Task: estimate the PBE0+SOC result for zinc lead fluoride (ZnPbF6) (No. 148) (+2% uniaxial strain along [1-100]).
Answer: computed direct band gap 4.925 eV, energy relative to the unstrained structure 0.485 meV/atom and uniaxial stress (+ tensile, − compressive) 0.520 GPa

Q: What does r2SCAN give for AsN3Zn2 (No. 36)?
A: The ε(0) is 10.8.

Q: What does HSE06 give for rubidium scandium cadmium fluoride (RbScCdF6) (No. 149) (remark: doubtful: two programs disagree under PBEsol)?
A: The cell length c is 5.894 Å.

Q: What does PBEsol give for the Cu-In-Sn-Bi compound CuIn2SnBi (No. 156) (on the lattice of AuIn2SnBi)?
A: The DOS within ~0.2 eV of E_F is 0.504 states/eV per atom.

Q: What does PBEsol+DMFT give for the La-Ni-Al compound La4NiAl3 (No. 25)?
A: The largest screened d-shell local moment in the paramagnetic phase is 0.069 Bohr magnetons, the largest instantaneous d-shell magnetic moment is 1.006 Bohr magnetons and the quasiparticle mass enhancement 1/Z is 1.039.

Task: estimate the r2SCAN result for zirconium ruthenium silicide (ZrRu2Si) (No. 225) (at 6 GPa).
Answer: lattice parameter a 6.131 Å, mass per unit volume 9.264 g/cm³, mean distance to the closest neighbouring atom 2.655 Å, shortest center-to-vertex distance in the Ru coordination polyhedron 2.655 Å, d_max from Ru to its first coordination shell 2.655 Å and ΔV/V -2.366 %

Q: What does r2SCAN+SOC give for AlAs3In3P (No. 25)?
A: The average volume per atom is 26.2 Å³ per atom.

Task: estimate the r2SCAN result for calcium palladium germanide (CaPd2Ge2) (No. 139).
Answer: phonon-induced electrical resistivity parallel to the basal plane at room temperature 26.83 μΩ-cm, phonon-limited resistivity along the c axis at room temperature 18.41 μΩ-cm, electron-phonon coupling constant λ 0.578 and electronic mean free path ℓ at room temperature 5.303 nm
As measured, CaPd2Ge2 (I4/mmm) has an electron–phonon coupling constant of 0.51 (by McMillan's formula, inverted McMillan formula from Tc and the Debye temperature).

Task: estimate the r2SCAN result for KRbAl2Si2 (P4mm).
Answer: formation energy per atom -0.13 eV atom⁻¹

Task: estimate the HSE06 result for Nb5Mo (Cmmm).
Answer: K_0 191 GPa

Task: estimate the rigid-ion Morse (force field) result for magnesium zinc oxide (Mg2Zn3O5) (No. 160) (remark: without LO-TO splitting).
Answer: highest Γ-point phonon frequency 710 cm⁻¹

Q: What does rVV10 give for indium tin sulfide (InSnS3) (No. 162) (on the lattice of InGeS3) (remark: without LO-TO splitting)?
A: The highest Γ-point phonon frequency is 346 cm⁻¹.